Calculated properties

compound & symmetry & system & theory & result & experimental value \\
\hline
La5Rh2In & Fmmm & Pd substituting for Rh, 1 in 8 & DFT (PBEsol) & cell length a 11.38 Å; b lattice parameter 11.22 Å; c-axis lattice parameter 13.96 Å; average nearest-neighbor distance at the 9-coordinate dopant site 3.103 Å; relative change in mean atomic volume 0.249 % & - \\
YCo₉Si₂ & I4₁/amd & Co-site Ni (12-fold site), 1/18 substitution & DFT (PBEsol) & cell length a 9.522 Å; c-axis lattice parameter 6.190 Å; average nearest-neighbor distance at the 12-coordinate dopant site 2.556 Å; relative change in mean atomic volume 0.014 % & - \\
Ni₆InSb & P4/mmm & - & r2SCAN meta-GGA & cell length a 3.690 Å; c-axis lattice parameter 7.377 Å & - \\
Sn₂TiO₄ & P4₂/mbc & - & HSE06 hybrid DFT & cell length a 8.539 Å; c-axis lattice parameter 5.913 Å & a = 8.492, c = 5.923 Å (X-ray diffraction) \\
BiAuF₆ & Immm & - & DFT (PBEsol) & cell length a 6.103 Å; b lattice parameter 6.101 Å; c-axis lattice parameter 8.645 Å; calculated density 5.364 g/cm^3; average nearest-neighbor distance 2.134 Å; avg. distance from Bi to its 6 NNs 2.190 Å & - \\
NiSi & Pmmn & - & DFT (PBEsol) & cell length a 2.985 Å; b lattice parameter 3.249 Å; c-axis lattice parameter 4.667 Å & a = 3.027 Å (powder XRD, on the paper's own axes) \\
Ga₁₂Al₉GeP₂₀ & P3 & - & r2SCAN meta-GGA & cell length a 10.25 Å; c-axis lattice parameter 9.477 Å & - \\
21R-SiC & R3m & Mg substituting for Si (site 3 of 7), 3.57% Mg & r2SCAN meta-GGA & cell length a 3.088 Å; c-axis lattice parameter 53.19 Å; average nearest-neighbor distance at the 4-coordinate dopant site 2.101 Å; relative change in mean atomic volume 1.245 % & - \\
ordered BaHf₀.₅Zr₀.₅O₃ & Fm-3m & Ba-site K, 1/8 substitution & r2SCAN meta-GGA & cell length a 8.365 Å; average nearest-neighbor distance at the 12-coordinate dopant site 3.007 Å; relative change in mean atomic volume -0.165 % & - \\
ZnSiO3 & Pnma & In substituting for Si, 12.5% In & r2SCAN meta-GGA & cell length a 5.002 Å; b lattice parameter 7.150 Å; c-axis lattice parameter 4.865 Å; average nearest-neighbor distance at the 6-coordinate dopant site 2.071 Å; relative change in mean atomic volume 5.344 % & - \\
Cu2Al3 & P-3m1 & Ga substituting for Al (6-fold site), 1 in 18 & r2SCAN meta-GGA & cell length a 4.099 Å; c-axis lattice parameter 5.000 Å; average nearest-neighbor distance at the 6-coordinate dopant site 2.500 Å; relative change in mean atomic volume 0.097 % & - \\
Hf₃Zr₂Ge₃ & P6₃/mcm & Ge-site As, 1/12 substitution & r2SCAN meta-GGA & cell length a 8.007 Å; c-axis lattice parameter 5.557 Å; average nearest-neighbor distance at the 11-coordinate dopant site 2.942 Å; relative change in mean atomic volume -0.138 % & - \\